| Formula | Symmetry | System | Method | Remark | Result | measured |
|---|---|---|---|---|---|---|
| TaNbCu3Al3 | P4mm | -1.5% biaxial strain in the (001) plane | PET-OMAD-S (machine-learned potential) | without LO-TO splitting | highest Γ-point phonon frequency 365 cm⁻¹ | - |
| VNbC2 | P-6m2 | - | r2SCAN meta-GGA | - | ΔE_f -0.48 eV atom⁻¹ | - |
| TaNbSi3C5 | P3m1 | - | DFT (PBEsol) | - | volume 11.8 Å^3/atom | - |
| GaN | - | - | PET-OMAD-S (machine-learned potential) | - | G_Hill 102.4 GPa; E_Hill 258.8 GPa; elastic modulus C11 333.6 GPa; elastic modulus C12 130.1 GPa; elastic modulus C13 86.35 GPa; elastic modulus C33 366.8 GPa | shear modulus 120 GPa (isotropic average), Young's modulus 308 GPa (single crystal), C11 390 GPa (wurtzite, single crystal, bulk), C12 145 GPa (wurtzite), C13 110 GPa (wurtzite, 298 K), C33 398 GPa (single crystal, 300 K) |
| VB3 | C2/m | - | PET-OMat-S (machine-learned potential) | without LO-TO splitting | highest Γ-point phonon frequency 871 cm⁻¹ | - |
| BAl4As4Sb | I-4m2 | +4.5% shear strain between [100] and [001] | WC | - | computed minimum direct band gap 0.355 eV | - |
| Ca2HfZrSb4 | P2/m | - | DFT (PBEsol) | - | electronic density of states near the Fermi level (within about 0.4 eV) 0.274 states/eV per atom; G_Hill 31.71 GPa; E_Hill 80.99 GPa; VRH Poisson's ratio 0.277; longitudinal sound speed in the polycrystalline material 3.996 km/s; isotropic aggregate V_S 2.219 km/s | - |
| K3LuBr6 | R3 | - | TASK | - | computed minimum direct band gap 6.773 eV | - |
| IrO2 | P42/mnm | +1% uniaxial strain along [110] | r2SCAN meta-GGA | - | λ 0.168; electron mean free path λ (300 K) 15.03 nm | - |
| nitratine (NaNO3) | - | - | DFT (PBEsol) | - | computed minimum direct band gap 3.326 eV | - |
| Au2B | Pnnm | - | HSE06 hybrid DFT | - | lowest ω_opt(Γ) (< 0 if imaginary) 10.14 cm⁻¹ | - |
| KLa2NbO6 | C2/m | +3% biaxial strain in the (010) plane | Hartree-Fock | - | strain energy per atom 16.62 meV/atom; mean biaxial stress (tension positive) 4.895 GPa | - |